According to GGA-PBE, Cd<sub>5</sub>HgS<sub>3</sub>SeTe<sub>2</sub> [Pm, no. 6] has a density of 5.499 g/cm³, a mean distance to the nearest neighbour of 2.631 Å, a lattice constant a of 7.607 Å, a lattice constant b of 4.405 Å, a lattice constant c of 10.75 Å and a β of the conventional cell of 90.32 °. At the GGA-PBE level, Co<sub>4</sub>MoSi<sub>4</sub>V<sub>3</sub> [P-43m, no. 215] shows a density of 6.122 g/cm³, a mean distance to the nearest neighbour of 2.355 Å, a lattice constant a of 5.450 Å, a mean distance from V to its 4 nearest neighbours of 2.356 Å and a mean distance from Mo to its 4 nearest neighbours of 2.373 Å. At the GGA-PBE level, LiNa<sub>2</sub>Te<sub>3</sub>Tl [P4/mmm, no. 123] shows a density of 4.416 g/cm³, a mean distance to the nearest neighbour of 3.069 Å, a lattice constant a of 6.138 Å, a lattice constant c of 6.390 Å, a mean distance from Li to its 4 nearest neighbours of 3.069 Å and a mean distance from Na to its 4 nearest neighbours of 3.132 Å. According to GGA-PBEsol, Ge<sub>2</sub>O<sub>8</sub>SiSn [Imm2, no. 44] has a density of 5.983 g/cm³, a mean distance to the nearest neighbour of 1.849 Å, a lattice constant a of 6.254 Å, a lattice constant b of 6.372 Å, a lattice constant c of 5.852 Å and a mean distance from Si to its 6 nearest neighbours of 1.823 Å. At the GGA-PBE level, C<sub>3</sub>Hf<sub>2</sub>N<sub>5</sub>Zr<sub>6</sub> [C2, no. 5] shows a density of 8.476 g/cm³, a mean distance to the nearest neighbour of 2.289 Å, a lattice constant a of 6.540 Å, a lattice constant b of 9.264 Å, a lattice constant c of 6.534 Å and a β of the conventional cell of 90.03 °. At the PBE+D3(BJ) level, Cl<sub>16</sub>Hf<sub>2</sub>TiZr [P1, no. 1] shows a density of 3.302 g/cm³, a mean distance to the nearest neighbour of 2.351 Å, a lattice constant a of 6.267 Å, a lattice constant b of 7.352 Å, a lattice constant c of 11.85 Å and a mean distance from Zr to its 6 nearest neighbours of 2.499 Å. At the LDA level, Ba<sub>6</sub>BiNa<sub>2</sub>O<sub>12</sub>Sb [R-3, no. 148] shows a density of 6.417 g/cm³, a mean distance to the nearest neighbour of 2.244 Å, a lattice constant a of 10.23 Å, a lattice constant c of 11.93 Å, a mean distance from Bi to its 6 nearest neighbours of 2.120 Å and a mean distance from Sb to its 6 nearest neighbours of 2.021 Å. According to GGA-PBEsol, HfZrSi2O8 [I-4m2] has a density of 5.811 g/cm³, a mean distance to the nearest neighbour of 1.713 Å, a lattice constant a of 6.590 Å, a lattice constant c of 5.973 Å, a mean distance from Zr to its 8 nearest neighbours of 2.194 Å and a mean distance from Hf to its 8 nearest neighbours of 2.179 Å. According to GGA-PBE, Ge<sub>2</sub>PtSi<sub>2</sub>Ta<sub>2</sub>W [Pm, no. 6] has a density of 12.31 g/cm³, a mean distance to the nearest neighbour of 2.540 Å, a lattice constant a of 4.811 Å, a lattice constant b of 4.330 Å, a lattice constant c of 6.168 Å and a β of the conventional cell of 98.45 °. At the PBE+D3(BJ) level, AsBiSb<sub>6</sub>Se<sub>12</sub> [Pm, no. 6] shows a density of 6.261 g/cm³, a mean distance to the nearest neighbour of 2.790 Å, a lattice constant a of 6.960 Å, a lattice constant b of 4.006 Å, a lattice constant c of 18.81 Å and a β of the conventional cell of 97.05 °. At the GGA-PBE level, Al<sub>2</sub>PSb [Cm, no. 8] shows a density of 3.422 g/cm³, a mean distance to the nearest neighbour of 2.464 Å, a lattice constant a of 7.163 Å, a lattice constant b of 12.44 Å, a lattice constant c of 7.147 Å and a β of the conventional cell of 109.1 °. According to GGA-PBEsol, Br<sub>2</sub>Cs<sub>2</sub>GeI<sub>4</sub>Pb [I4/mmm, no. 139] has a density of 4.858 g/cm³, a mean distance to the nearest neighbour of 3.109 Å, a lattice constant a of 8.562 Å, a lattice constant c of 11.31 Å, a mean distance from I to its 2 nearest neighbours of 3.027 Å and a mean distance from Br to its 2 nearest neighbours of 2.828 Å. According to GGA-PBEsol, Sr2TiSnO6 [I4/m] has a density of 5.806 g/cm³, a mean distance to the nearest neighbour of 2.092 Å, a lattice constant a of 5.585 Å, a lattice constant c of 8.030 Å, a mean distance from Ti to its 6 nearest neighbours of 1.955 Å and a mean distance from Sn to its 6 nearest neighbours of 2.054 Å. In experiments on N2OSi2 (Cmc21), the density is 2.81 g/cm³ (orthorhombic, theoretical (full) density) and a = 8.871, b = 5.491, c = 4.85 Å (diffraction, on the paper's own axes). According to GGA-PBEsol, sinoite (N<sub>2</sub>OSi<sub>2</sub>) has a density of 2.772 g/cm³, a mean distance to the nearest neighbour of 1.671 Å, a lattice constant a of 8.931 Å, a lattice constant b of 5.521 Å, a lattice constant c of 4.868 Å and a mean distance from Si to its 4 nearest neighbours of 1.706 Å. According to GGA-PBEsol, Cu<sub>4</sub>Sc<sub>3</sub>Y [Im-3m, no. 229] has a density of 5.695 g/cm³, a mean distance to the nearest neighbour of 2.829 Å, a lattice constant a of 6.532 Å, a mean distance from Y to its 8 nearest neighbours of 2.829 Å and a mean distance from Sc to its 8 nearest neighbours of 2.829 Å. When AuBiK2 (Cmcm) is measured, a = 10.632 Å (single crystal, single-crystal X-ray diffraction, on the paper's own axes). According to GGA-PBE, AuBiK<sub>2</sub> [Cmcm, no. 63] has a density of 5.446 g/cm³, a mean distance to the nearest neighbour of 3.173 Å, a lattice constant a of 10.86 Å, a lattice constant b of 7.923 Å, a lattice constant c of 6.863 Å and a mean distance from Au to its 2 nearest neighbours of 2.780 Å. In experiments on Al2Cu (I4/mcm), the density is 4.42 g/cm³ (khatyrkite, calculated from X-ray cell, natural crystal with minor Zn). According to GGA-PBE, θ-Al<sub>2</sub>Cu [I4/mcm, no. 140] has a density of 4.363 g/cm³ and a mean distance to the nearest neighbour of 2.534 Å. At the GGA-PBE level, CsO<sub>8</sub>ScW<sub>2</sub> [P-3m1, no. 164] shows a density of 4.394 g/cm³, a mean distance to the nearest neighbour of 1.945 Å, a lattice constant a of 5.904 Å, a lattice constant c of 8.431 Å and a mean distance from W to its 4 nearest neighbours of 1.789 Å. According to GGA-PBEsol, C<sub>3</sub>Nb<sub>2</sub>Ta<sub>4</sub> [Cm, no. 8] has a density of 12.78 g/cm³, a mean distance to the nearest neighbour of 2.168 Å, a lattice constant a of 5.381 Å, a lattice constant b of 9.314 Å, a lattice constant c of 4.903 Å and a β of the conventional cell of 90.10 °. According to GGA-PBE, Mg<sub>3</sub>O<sub>4</sub>Zn [Pm-3m, no. 221] has a density of 4.306 g/cm³, a mean distance to the nearest neighbour of 2.136 Å, a lattice constant a of 4.273 Å, a mean distance from Zn to its 6 nearest neighbours of 2.136 Å and a mean distance from Mg to its 6 nearest neighbours of 2.136 Å. Experimentally, FeNi (tetrataenite, P4/mmm) has a density of 8.275 g/cm³ (calculated from cell). At the GGA-PBEsol level, tetrataenite (FeNi) shows a density of 8.840 g/cm³, a mean distance to the nearest neighbour of 2.467 Å, a mean distance from Ni to its 12 nearest neighbours of 2.478 Å and a mean distance from Fe to its 12 nearest neighbours of 2.478 Å. At the GGA-PBEsol level, Ag<sub>3</sub>Al<sub>6</sub>Nb<sub>4</sub>Si<sub>3</sub> [Pmm2, no. 25] shows a density of 6.189 g/cm³, a mean distance to the nearest neighbour of 2.633 Å, a lattice constant a of 3.710 Å, a lattice constant b of 7.582 Å, a lattice constant c of 8.979 Å and a mean distance from Ag to its 12 nearest neighbours of 2.833 Å. As measured, GeO2 (amorphous) has a density of 3600 kg/m³. At the GGA-PBE level, beta-quartz GeO2 [P6222] shows a density of 3.441 g/cm³, a mean distance to the nearest neighbour of 1.750 Å, a lattice constant a of 5.426 Å, a lattice constant c of 5.941 Å and a mean distance from Ge to its 4 nearest neighbours of 1.750 Å. Experimentally, LiNO3 (R-3c) has a density of 2.38 g/cm³ (given as specific gravity) and a = 4.692, c = 15.215 Å (single crystal, single-crystal X-ray diffraction). At the GGA-PBEsol level, LiNO₃ [R3̄c, #167] shows a density of 2.424 g/cm³, a mean distance to the nearest neighbour of 1.435 Å, a lattice constant a of 4.688 Å, a lattice constant c of 14.89 Å and a mean distance from Li to its 6 nearest neighbours of 2.132 Å. At the GGA-PBEsol level, Au<sub>2</sub>Cs<sub>3</sub>CuN<sub>6</sub>Zr<sub>3</sub> [C222, no. 21] shows a density of 6.524 g/cm³, a mean distance to the nearest neighbour of 2.320 Å, a lattice constant a of 5.496 Å, a lattice constant b of 16.46 Å, a lattice constant c of 6.830 Å and a mean distance from Cu to its 4 nearest neighbours of 2.058 Å. At the r²SCAN level, MgCdGe2As4 [I-4] shows a density of 4.839 g/cm³, a mean distance to the nearest neighbour of 2.489 Å, a lattice constant a of 5.969 Å, a lattice constant c of 11.20 Å, a mean distance from Cd to its 4 nearest neighbours of 2.654 Å and a mean distance from Mg to its 4 nearest neighbours of 2.607 Å. At the r²SCAN level, PbSiGe2 [I-42d] shows a density of 6.125 g/cm³, a mean distance to the nearest neighbour of 2.492 Å, a lattice constant a of 5.938 Å, a lattice constant c of 11.71 Å and a mean distance from Pb to its 4 nearest neighbours of 2.720 Å. According to GGA-PBEsol, Cu<sub>2</sub>LiNaO<sub>2</sub> [Immm, no. 71] has a density of 3.936 g/cm³, a mean distance to the nearest neighbour of 1.916 Å, a lattice constant a of 4.476 Å, a lattice constant b of 8.233 Å, a lattice constant c of 8.656 Å and a mean distance from Li to its 4 nearest neighbours of 2.142 Å. At the GGA-PBEsol level, AsFe<sub>6</sub>Ni<sub>2</sub>P<sub>3</sub> [Pm, no. 6] shows a density of 7.865 g/cm³, a mean distance to the nearest neighbour of 2.197 Å, a lattice constant a of 5.616 Å, a lattice constant b of 3.533 Å, a lattice constant c of 6.602 Å and a β of the conventional cell of 90.17 °. According to GGA-PBE, Ag<sub>3</sub>LiMg<sub>2</sub> [P-3m1, no. 164] has a density of 5.894 g/cm³, a mean distance to the nearest neighbour of 2.824 Å, a lattice constant a of 4.641 Å, a lattice constant c of 5.728 Å, a mean distance from Mg to its 8 nearest neighbours of 2.854 Å and a mean distance from Li to its 8 nearest neighbours of 2.841 Å. At the rev-vdW-DF2 level, Mo4SOSe3Te3 [Pm] shows a density of 6.835 g/cm³, a mean distance to the nearest neighbour of 2.468 Å, a lattice constant a of 5.792 Å, a lattice constant b of 3.298 Å, a lattice constant c of 13.39 Å and a β of the conventional cell of 92.78 °. According to GGA-PBEsol, GeMg<sub>4</sub>N<sub>8</sub>SiSn<sub>2</sub> [P1, no. 1] has a density of 4.531 g/cm³, a mean distance to the nearest neighbour of 1.928 Å, a lattice constant a of 5.284 Å, a lattice constant b of 5.621 Å, a lattice constant c of 6.754 Å and a mean distance from Ge to its 4 nearest neighbours of 1.890 Å.